First-principles data

| Compound | Symmetry | measured | Theory | Remark | Magnetic moment [μB/atom] |
|---|---|---|---|---|---|
| orthorhombic AlO₄Sb | P2₁2₁2 | - | DFT-HSE06 | - | 0.00 |
| rhombohedral Cs₂H₂Tl | R3̄m | - | DFT-r2SCAN | - | 0.00 |
| DyOCl | R-3m | DyOCl (tetragonal PbFCl-type, P4/nmm): saturation moment per atom = 3.067 μB (single crystal, in a saturating field, along a, 2 K, magnetometry) | r2SCAN+rVV10 | 4f moments left out | 0.00 |
| orthorhombic LaRh | Pnma | - | DFT-PBEsol | - | 0.00 |
| KNa2Au3Sb2 | R-3m | - | DFT-r2SCAN | - | 0.00 |
| monoclinic S₂SbTl | P2₁/c | - | r2SCAN+rVV10 | - | 0.00 |
| tetragonal Be₃NiPd₂ | P4/mmm | - | DFT-PBEsol | - | 0.00 |
| CuPt-ordered In₀.₅Ga₀.₅As | - | - | DFT-r2SCAN | - | 0.00 |
| γ-AgI | - | - | r2SCAN+rVV10 | - | 0.00 |
| Nb2BeGe | P21/m | - | DFT-r2SCAN | - | 0.00 |
| orthorhombic ClF₃Hf | Cmcm | - | rev-vdW-DF2 | - | 0.00 |
| rhombohedral Au₄HgTl₂ | R3̄m | - | DFT-r2SCAN | - | 0.00 |
| K2Sn2O3 | Pmmn | - | DFT-r2SCAN | - | 0.00 |
| cubic AgO | Pm3̄m | - | DFT-r2SCAN | - | 0.00 |
| monoclinic BeBrCl | C2/m | - | PBE+D3 | - | 0.00 |
| monoclinic Au₂P₃ | C2/m | - | DFT-r2SCAN | - | 0.00 |
| trigonal BiHg₃Pb₂Sr₃ | P3m1 | - | DFT-r2SCAN | - | 0.06 |
| TaBr2F2 | Cmmm | - | r2SCAN+rVV10 | - | 0.00 |
| trigonal ordered Hf₀.₅Zr₀.₅Cl₃ | P3̄1m | - | r2SCAN+rVV10 | - | 0.00 |
| monoclinic BF₃OPb | P2₁ | - | DFT-r2SCAN | - | 0.00 |
| tetragonal AuCa₂In | P4/mmm | - | DFT-PBE | - | 0.00 |
| tetragonal BiS₂Tl | I4₁/amd | - | r2SCAN+rVV10 | - | 0.00 |
| trigonal MoSbTi₄ | P3̄m1 | - | DFT-r2SCAN | - | 0.00 |
| rhombohedral BaPt₂Ra₂ | R3̄m | - | DFT-r2SCAN | - | 0.00 |